Simulation summary

SrTeO₃ (#148) by HSE06 hybrid DFT => calculated lowest direct bandgap 4.81 eV, calculated band gap with SOC 4.77 eV
IrFeBa₄O₈ (#65) by HSE06 hybrid DFT => calculated lowest direct bandgap 1.42 eV
TaInSr₂O₆ (#87) by HSE06 hybrid DFT => calculated lowest direct bandgap 5.95 eV, calculated band gap with SOC 5.93 eV, density ρ 7.03 g/cc, energy above the convex hull of competing phases 8 meV atom⁻¹; vs lab value: TaInSr2O6 (P21/c): band gap = 3.84 eV (powder, diffuse reflectance)
In₃AgP₂Te₂ (#115) by HSE06 hybrid DFT => calculated lowest direct bandgap 0.73 eV, calculated band gap with SOC 0.57 eV
Mg₄Sb₂O₉ (#165) by HSE06 hybrid DFT => calculated lowest direct bandgap 4.97 eV, calculated band gap with SOC 4.93 eV, density ρ 5.00 g/cc, energy above the convex hull of competing phases -15 meV atom⁻¹
WIn₆O₁₂ (#148) by HSE06 hybrid DFT => calculated lowest direct bandgap 3.78 eV, density ρ 7.58 g/cc, energy above the convex hull of competing phases 30 meV atom⁻¹
ordered Mg₀.₅Cd₀.₅S (#31) by HSE06 hybrid DFT => calculated lowest direct bandgap 3.06 eV, calculated band gap with SOC 3.03 eV
CsMnFeF6 (Imma) by r²SCAN+U => calculated lowest direct bandgap 0.88 eV, calculated band gap with SOC 0.88 eV
KBO₂ (#167) by HSE06 hybrid DFT => calculated lowest direct bandgap 5.98 eV
Bi2SeS2 (R-3m) by HSE06 hybrid DFT => calculated lowest direct bandgap 1.22 eV
TiYSbO₆ (#149) by HSE06 hybrid DFT => calculated lowest direct bandgap 4.89 eV, calculated band gap with SOC 4.72 eV, density ρ 5.26 g/cc, energy above the convex hull of competing phases 15 meV atom⁻¹
half-Heusler NiScSb by HSE06 hybrid DFT => calculated lowest direct bandgap 1.55 eV
olivine ZnLi₂Cl₄ by HSE06 hybrid DFT => calculated lowest direct bandgap 6.27 eV
PtCs₂Te₂ (#71) by r²SCAN+rVV10 => calculated lowest direct bandgap 1.71 eV
baddeleyite-type NbON by r²SCAN+rVV10 => calculated lowest direct bandgap 2.09 eV; vs lab value: NbON (P21/c): band gap = 2.1 eV (film)
AlPSe₂S₂ (#16) by HSE06 hybrid DFT => calculated lowest direct bandgap 2.83 eV
Cd₂HgO₃ (#166) by HSE06 hybrid DFT => calculated lowest direct bandgap 1.48 eV, calculated band gap with SOC 1.34 eV
LaTlTe₄ (#125) by HSE06 hybrid DFT => calculated lowest direct bandgap 1.69 eV
β-Ge₃N₄ by HSE06 hybrid DFT => calculated lowest direct bandgap 3.74 eV, density ρ 5.29 g/cc, energy above the convex hull of competing phases -87 meV atom⁻¹; vs lab value: Ge3N4 (hexagonal): density = 5.25 g/cm³ (powder, 298 K)
monoclinic ZrO₂ (#14) by PBE0 => calculated lowest direct bandgap 6.09 eV, calculated band gap with SOC 6.04 eV, density ρ 5.83 g/cc, energy above the convex hull of competing phases -355 meV atom⁻¹; vs lab value: smallest direct gap = 5.3 eV (monoclinic, electron energy loss spectroscopy), band gap = 5.83 eV (monoclinic, direct), density = 5.83 g/cm³ (monoclinic, theoretical density)
Ga₃YN₄ (#8) by r2SCAN meta-GGA => calculated lowest direct bandgap 2.07 eV
Ca2RuH6 (Fm-3m) by HSE06 hybrid DFT => calculated lowest direct bandgap 3.91 eV
double perovskite MgLa₂GeO₆ by HSE06 hybrid DFT => calculated lowest direct bandgap 6.10 eV
ordered Cd₀.₈Zn₀.₂Se (#82) by HSE06 hybrid DFT => calculated lowest direct bandgap 1.66 eV